When HfZr₄N₅ (I4/mmm) ((110) plane strained biaxially by +1.5%) is calculated with DFT-PBEsol, the calculated energy gap is 0.0 eV.
We ran LC-ωPBE on Gd₂O₃ (P6₃/mmc) and found that its volume is 16 A^3/atom. Experimentally, Gd2O3 (Ia-3) has a volume of 15.80 Å³/atom (293 K, diffraction).
When C₄H₁₂CuN₂O₄ (P2₁/c) (pressure: 0.5 GPa) is calculated with rVV10 (remark: doubtful: two programs disagree under rVV10), the orientationally averaged effective hole mass (harmonic average) is 5.274 m_0.
When Zn₄Si₃GeO₁₂ (P1̄) (pressure: 5 GPa) is calculated with DFT-PBEsol, the calculated direct band gap is 3.396 eV.